First-principles data

Formula; Space group; System; Functional; Remark; Volume [Å³/atom]; measured
Zr8C4O; P-4m2, tetragonal; -; DFT-PBEsol; -; 15; -
Cd2Zn3S3Se2; R3m; +2.4% uniaxial strain along [0001]; DFT-PBEsol; -; 23; -
BaAu2P4; Fddd, orthorhombic; at p = 4 GPa; DFT-r2SCAN; -; 21; BaAu2P4 (Fddd) at ambient pressure: volume 22.54 Å³/atom (293 K, diffraction)
C13H16Ru; P-1, triclinic; at p = 2 GPa; HSE06+D3(BJ); -; 7; C13H16Ru (P-1) at ambient pressure: volume 8.54 Å³/atom (100 K, diffraction)
chalcopyrite MgGeP2; -; (001) biaxial strain, ε = +1%; DFT-r2SCAN; -; 22; -
TiCrB4; P6/mmm, hexagonal; -; DFT-PBEsol; -; 8; -
Ni5RuAl6; Cmmm, orthorhombic; -; PET-OMat-S (machine-learned potential); -; 12; -
CaLaNi4As4; P4/mmm; -; vdW-DF-cx; -; 17; -
Na3InCl6; R3; at 1 GPa; r2SCAN+SOC; -; 24; -
BaCaTa2O6; P4/mmm; -; DFT-r2SCAN; -; 13; -
D0a NbNi3; -; uniaxial strain ∥ [100]: -3%; r2SCAN+rVV10; -; 12; unstrained NbNi3 (Pmmn): volume 12.32 Å³/atom (diffraction)
Sc2C; P-3m1, trigonal; -; DFT-r2SCAN; -; 18; -
Pt5PbP; P4/mmm, tetragonal; (110) biaxial strain, ε = -2.4%; DFT-r2SCAN; -; 16; -
SrRh2SiGe; P4/nmm, tetragonal; -; DFT-r2SCAN; -; 18; -
Mn2RuZnC; P4/mmm, tetragonal; -; SCAN; "not the ground state; doubtful"; 12; -
Ru3Cd7; Im-3m, cubic; -; DFT-PBEsol; -; 20; -
CdZn7; Fm-3m, cubic; -; BLYP; -; 18; -
Cs3Cl2Br; P-6m2, hexagonal; uniaxial strain ∥ [0001]: +1.6%; DFT-PBEsol; -; 43; -
Bi2Se2Te; R3m, rhombohedral; -; DFT (LDA); -; 29; Bi2Se2Te (R-3m): volume 29.43 Å³/atom (diffraction)
SnGe2SiSe8; P-4, tetragonal; -; MS-PBEl; doubtful: it relaxed to a cell whose proportions differ from the given one's by over 8%; 31; -
La6SbBi5; C2/m, monoclinic; uniaxial strain ∥ [100]: +1.5%; DFT-r2SCAN; -; 37; -
C4H12I4N2; P-1; -; r2SCAN+rVV10; -; 14; volume 14.74 Å³/atom (295 K, diffraction)
NbIr; P4/mmm; -; DFT-PBEsol; -; 16; volume 15.66 Å³/atom (diffraction)
Cd2HfZrN4; P2/m; -; DFT-r2SCAN; -; 13; -
Mn3Fe2Co2; R3m, rhombohedral; (0001) biaxial strain, ε = +1%; SevenNet-0 (machine-learned potential); -; 11; -
Li2SnBr6; P-31m; -; r2SCAN+D3(BJ); -; 27; -
In3BN2P2; P3m1, trigonal; at p = 1.5 GPa; AM05; -; 17; -
NiAl2; C2/m, monoclinic; (100) biaxial strain, ε = +1.5%; DFT (LDA); -; 13; -
Ba4Bi2S; I4/mmm; -; DFT-r2SCAN; -; 45; -
CdSc2SnO6; R3, rhombohedral; -; DFT (LDA); -; 12; -
Ti4C3Sn; R-3m, rhombohedral; -; PET-OMAD-S (machine-learned potential); -; 12; -
Sr2ScAuO6; Fm-3m, cubic; at p = 6 GPa; SCAN; -; 12; -